At the DFT-PBE level, the (0 0 1) face of CrB-type VB (Cmcm) (film thickness 7.4 Å) shows a work function φ of 4.0 eV.
According to DFT (r2SCAN), a neutral Se vacancy in a sheet of GeSSe (under -1% of biaxial strain in its plane, 36-atom cell) (remark: doubtful) has a work function φ of 5.2 eV.
According to DFT (LDA), the (001) surface of rock-salt HfC (Fm-3m) (9.3 Å film) has a work function φ of 4.3 eV. In experiments on HfC (Fm-3m), the work function is 3.4 eV.
According to PBEsol+D3(BJ), the (0001) face of Te-I (film thickness 10.0 Å) has a work function φ of 4.4 eV. Experiment gives Te (P3121) a work function of 4.95 eV.
At the DFT-PBEsol level, a two-dimensional (2D) nanosheet of ScNbS₄ (P2/m) (1-layer slab) shows a work function φ of 6.1 eV.
At the DFT-PBE level, the (0 0 1) face of AuCuSn₂ (Pnnm) (film thickness 4.4 Å) shows a work function φ of 4.3 eV.
According to DFT-PBE, the (0 1 0) face of Ta₂VC₃ (Immm) (film thickness 10.9 Å) has a work function φ of 3.9 eV.
At the DFT-PBEsol level, a (010)-cut slab of PbBi (≈13-Å-thick layer with the outermost Pb substituted by In, indices in the ordered crystal's lattice basis) shows a work function φ of 4.1 eV.
According to DFT-PBEsol, the (1 0 0) face of Mn₂Fe₂Co (C2/m) (film thickness 17.2 Å) has a work function φ of 4.1 eV.
At the DFT-PBEsol level, the (1 0 1) face of BeTa₂ (I4/mcm) (film thickness 5.6 Å) shows a work function φ of 4.2 eV.
At the DFT (r2SCAN) level, the (1 0 0) face of rammelsbergite (NiAs₂) (Pnnm) (film thickness 4.7 Å) shows a work function φ of 4.9 eV.
According to DFT (r2SCAN), the (10-10) surface of NiAs-type CrSb (P63/mmc) (13.9 Å film) has a work function φ of 5.0 eV.
At the DFT-PBEsol level, a (100)-cut slab of TiO₂ (t ≈ 9 Å, outermost O atoms replaced with Se) shows a work function φ of 5.5 eV.
At the r2SCAN+rVV10 level, the (001) surface of PtPdTe4 (P21/c) (13.3 Å film) shows a work function φ of 4.7 eV.
At the PBE+D3(BJ) level, a sheet of NbSe2 (P63/mmc) (5 layers) shows a work function φ of 5.6 eV. In experiments on NbSe2 (P63/mmc), the work function is 5.9 eV.
At the DFT-PBE level, the (0 1 0) face of TiIrSi₂ (P2₁/m) (film thickness 8.0 Å) shows a work function φ of 4.8 eV.
At the DFT-PBEsol level, the (1 1 0) face of Cu (film thickness 11.3 Å) shows a work function φ of 4.5 eV. Measurements on it find a work function of 4.48 eV (single crystal, (110) face, photoelectric yield).
According to RPBE, a (001)-cut slab of CuAl₅ (≈13-Å-thick layer, film plane {111} in the underlying cubic frame, outermost Al exchanged for Mg) has a work function φ of 3.0 eV.
At the RPBE level, the (1 0 0) face of TiNiSi₂ (Pmn2₁) (film thickness 5.7 Å) shows a work function φ of 4.3 eV.
According to DFT-PBEsol, Pb(Sc) in a sheet of ScSbS₃ (x_Pb = 25%) (remark: doubtful) has a work function φ of 6.1 eV.
At the BLYP level, the (11-20) face of MoRu (P-6m2) (film thickness 8.2 Å) shows a work function φ of 3.5 eV.
At the DFT-PBE level, the (0 1 0) face of FeNiGe₂ (Pmn2₁) (film thickness 16.4 Å) (remark: doubtful) shows a work function φ of 4.7 eV.
At the DFT-PBEsol level, a (001)-cut slab of Ag (t ≈ 8 Å, outermost Ag atoms replaced with Co) shows a work function φ of 4.5 eV.
According to DFT (r2SCAN), a two-dimensional (2D) nanosheet of MoPI (P6₃mc) (1-layer slab) (remark: doubtful) has a work function φ of 4.9 eV.